Crystal, Symmetry, Case, Theory, Result, observed
Cs2Sr2PBi, P4mm, +1.5% isotropic strain within the (100) plane, HSE12, calculated lowest direct band-gap energy E_dir 1.594 eV, -
SrCuSF, P4/nmm, -, GGA-PBEsol, calculated lowest direct band-gap energy E_dir 1.625 eV, band gap 3.1 eV
BaSF, C2/m, -, SOGGA, calculated lowest direct band-gap energy E_dir 2.446 eV, band gap 2.7 eV (optical reflectance)
MgIn2Se4, I-42m, "under biaxial strain of +1.6% in the (110) plane, other dimensions fixed", HISS, calculated lowest direct band-gap energy E_dir 2.347 eV; E_strain 3.436 meV/atom; average in-plane stress (tensile positive) 1.173 GPa, -
6H-SiC, P63mc, -, optB88-vdW, calculated lowest direct band-gap energy E_dir 3.270 eV, "SiC (cubic, F-43m): smallest direct gap 6.0 eV (300 K)"
MgZn2O3, I4/mmm, at 3 GPa, DD-RSH-CAM, calculated lowest direct band-gap energy E_dir 5.716 eV, "MgZn2O3 (alloy, P63mc): band gap 3.99 eV (film, optical transmission)"
ZrTeS4, C2/m, -, HISS+SOC, calculated lowest direct band-gap energy E_dir 1.558 eV, -
K2CaTiS4, P2/m, -, r²SCAN, calculated lowest direct band-gap energy E_dir 0.693 eV, -